crystal & space group & system & method & remark & computed minimum direct band gap [eV] & lab value \\
\hline
Pb$_{3}$F$_{5}$I & Cmc2$_{1}$, #36 & - & HSE06@PBE & - & 4.412 & - \\
2H-tungsten(IV) telluride & - & - & r2SCAN+rVV10 & - & 1.069 & - \\
Lu$_{4}$Ti$_{3}$O$_{12}$ & R-3, #148 & - & HSE & - & 4.237 & - \\
CaMg$_{2}$Bi$_{2}$ & P-3m1, #164 & - & GGA-PBE & - & 0.538 & - \\
SnPbSi$_{6}$ & R3m, #160 & - & SCAN & doubtful: the gap is so narrow that the bands may be crossed or inverted & 0.259 & - \\
ordered Mg$_{0.25}$Zn$_{0.75}$O & P3m1, #156 & +4.5% uniaxial strain along [0001], other dimensions held & GGA-PBE & - & 1.095 & Mg0.25Zn0.75O (alloy, P63mc): band gap 3.83 eV (film, optical absorption) \\
ordered Sn$_{0.5}$Ge$_{0.25}$Si$_{0.25}$O$_{2}$ & Pm, #6 & +1.5% biaxial strain in the (001) plane, other dimensions held & GGA-PBEsol & - & 0.797 & - \\
Ga$_{2}$AlPAs$_{2}$ & P3m1, #156 & - & GW (G0W0 from LDA) & - & 1.156 & - \\
ordered ZnS$_{0.25}$Se$_{0.375}$Te$_{0.375}$ & Pm, #6 & - & PBE0@PBE & - & 2.038 & - \\
bismuth sulphide & R-3m, #166 & +0.75% biaxial strain in the (0001) plane & optB88-vdW & - & 0.476 & Bi2S3 (Pnma): smallest direct gap 1.7 eV (electrodeposited film) \\
P-copper tungsten sulfide & - & +3% biaxial strain in the (001) plane & LDA & - & 1.563 & - \\
diboron triselenide & R-3c, #167 & - & HSE06@PBE & - & 1.781 & - \\